Computed values

Q: What does DFT (r2SCAN) give for hcp titanium (-1.2% biaxial strain in the (0001) plane)?
A: The density of states within about 0.2 eV of the Fermi level is 0.896 states/eV per atom, the mean Fermi velocity is 2.982 10⁵ m/s, the Drude plasma energy (mean over directions) is 3.857 eV, the Drude plasma energy (in the basal plane) is 3.738 eV, the Drude plasma energy (along c) is 4.084 eV and the resistivity times mean free path, ρλ (mean over directions) is 12.29 10⁻¹⁶ Ω m².
Experimentally, unstrained Ti (P63/mmc) has a plasma energy of 2.52 eV (Drude fit by eye to infrared optical constants).

Q: What does DFT (PBEsol) give for rhombohedral ordered AlSb₀.₅P₀.₅ (R3̄m, rhombohedral)?
A: The density of states within about 0.2 eV of the Fermi level is 0.366 states/eV per atom, the mean Fermi velocity is 8.780 10⁵ m/s, the Drude plasma energy (mean over directions) is 6.694 eV, the Drude plasma energy (in the basal plane) is 6.955 eV, the Drude plasma energy (along c) is 6.138 eV and the resistivity times mean free path, ρλ (mean over directions) is 10.97 10⁻¹⁶ Ω m².

Task: estimate the WC result for trigonal Pt₂Al₃ (P3̄m1, trigonal).
Answer: density of states within about 0.2 eV of the Fermi level 0.174 states/eV per atom

Q: What does DFT (PBE) give for orthorhombic ordered Hf₀.₂₅Zr₀.₂₅Ti₀.₅N (Cmmm, orthorhombic)?
A: The density of states within about 0.2 eV of the Fermi level is 0.408 states/eV per atom.

Task: estimate the DFT-LDA result for Heusler HfNi₂Al (on the lattice of HfNi2Ga).
Answer: density of states within about 0.2 eV of the Fermi level 0.689 states/eV per atom, mean Fermi velocity 4.017 10⁵ m/s and largest spin moment on one atom 0.000 μB

Task: estimate the DFT (PBEsol) result for cubic CoAgAl₂ (Fm3̄m, cubic).
Answer: density of states within about 0.2 eV of the Fermi level 0.559 states/eV per atom, mean Fermi velocity 5.363 10⁵ m/s, shear modulus (Hill average) 46.48 GPa, Young's modulus (Hill average) 126.2 GPa, elastic constant C11 174.8 GPa and elastic constant C12 135.0 GPa

Task: estimate the DFT (r2SCAN) result for rock-salt ScS (Fm-3m).
Answer: density of states within about 0.2 eV of the Fermi level 0.516 states/eV per atom, mean Fermi velocity 7.482 10⁵ m/s, Drude plasma energy (mean over directions) 6.708 eV and resistivity times mean free path, ρλ (mean over directions) 8.611 10⁻¹⁶ Ω m²

Task: estimate the DFT (PBE) result for VWCN (P3m1).
Answer: density of states within about 0.2 eV of the Fermi level 0.202 states/eV per atom and mean Fermi velocity 2.749 10⁵ m/s

Q: What does DFT (PBEsol) give for CsCl-type RhY (remark: doubtful)?
A: The density of states within about 0.2 eV of the Fermi level is 0.522 states/eV per atom and the mean Fermi velocity is 4.914 10⁵ m/s.

Q: What does DFT (r2SCAN) give for HfTiN2 (R-3m)?
A: The density of states within about 0.2 eV of the Fermi level is 0.390 states/eV per atom and the mean Fermi velocity is 6.453 10⁵ m/s.

Task: estimate the vdW-DF-cx result for C11b Ti₂Pd (+0.75% biaxial strain in the (001) plane).
Answer: density of states within about 0.2 eV of the Fermi level 0.610 states/eV per atom and mean Fermi velocity 4.258 10⁵ m/s

Task: estimate the DFT (PBEsol) result for L10 PdHg.
Answer: density of states within about 0.2 eV of the Fermi level 0.267 states/eV per atom, mean Fermi velocity 10.03 10⁵ m/s, shear modulus (Hill average) 37.83 GPa, Young's modulus (Hill average) 104.5 GPa, elastic constant C11 187.9 GPa and elastic constant C12 113.0 GPa

Q: What does r2SCAN+rVV10 give for hcp scandium (P6₃/mmc, hexagonal) (remark: doubtful)?
A: The density of states within about 0.2 eV of the Fermi level is 1.915 states/eV per atom.

Q: What does DFT-LDA give for AuCu3-type YIn₃ (Pm3̄m, cubic)?
A: The density of states within about 0.2 eV of the Fermi level is 0.432 states/eV per atom and the mean Fermi velocity is 7.267 10⁵ m/s.

Task: estimate the DFT (r2SCAN) result for L12 lanthanum tristannide (remark: doubtful).
Answer: density of states within about 0.2 eV of the Fermi level 0.556 states/eV per atom and mean Fermi velocity 6.626 10⁵ m/s

Task: estimate the PW91+SOC result for diamond cubic elemental tin (-1% uniaxial strain along [111]).
Answer: density of states within about 0.2 eV of the Fermi level 0.068 states/eV per atom

Task: estimate the DFT (PBEsol) result for fluorite-type CoSi2 (Fm-3m) (at 20 GPa).
Answer: density of states within about 0.2 eV of the Fermi level 0.307 states/eV per atom, mean Fermi velocity 8.005 10⁵ m/s, Drude plasma energy (mean over directions) 6.822 eV and resistivity times mean free path, ρλ (mean over directions) 8.770 10⁻¹⁶ Ω m²
When CoSi2 (Fm-3m) at ambient pressure is measured, the plasma energy is 5.8 eV (optical).

Task: estimate the DFT-LDA result for NbO (Pm-3m) (at 3 GPa) (remark: doubtful).
Answer: density of states within about 0.2 eV of the Fermi level 0.359 states/eV per atom

Task: estimate the revPBE result for cubic AgCNi₃ (Pm3̄m, cubic).
Answer: density of states within about 0.2 eV of the Fermi level 0.875 states/eV per atom, spin polarisation near the Fermi level 13.68 % and largest spin moment on one atom 0.225 μB

Q: What does DFT-LDA give for D022 niobium trialuminide?
A: The density of states within about 0.2 eV of the Fermi level is 0.158 states/eV per atom and the mean Fermi velocity is 2.955 10⁵ m/s.

Q: What does PBE+D4 give for fcc aluminium (at 10 GPa)?
A: The density of states within about 0.2 eV of the Fermi level is 0.352 states/eV per atom, the mean Fermi velocity is 14.66 10⁵ m/s, the Drude plasma energy (mean over directions) is 12.37 eV and the resistivity times mean free path, ρλ (mean over directions) is 5.133 10⁻¹⁶ Ω m².
Experimentally, Al (Fm-3m) at ambient pressure has a plasma energy of 14.76 eV (Drude parameter) and a product of resistivity and mean free path of 7.6 10⁻¹⁶ Ω m² (single crystal, by Fuchs' model, residual resistivity against thickness).

Task: estimate the WC result for AlB2-type zirconium boride (at 10 GPa).
Answer: density of states within about 0.2 eV of the Fermi level 0.100 states/eV per atom

Q: What does BLYP give for full-Heusler LiIrGa₂?
A: The density of states within about 0.2 eV of the Fermi level is 0.442 states/eV per atom and the mean Fermi velocity is 7.233 10⁵ m/s.

Task: estimate the DFT (PBE) result for Cu (Fm-3m) (at 8 GPa).
Answer: density of states within about 0.2 eV of the Fermi level 0.294 states/eV per atom, mean Fermi velocity 11.05 10⁵ m/s, Drude plasma energy (mean over directions) 9.135 eV and resistivity times mean free path, ρλ (mean over directions) 6.551 10⁻¹⁶ Ω m²
In experiments on Cu (Fm-3m) at ambient pressure, the plasma energy is 8.8 eV (by fitting optical data).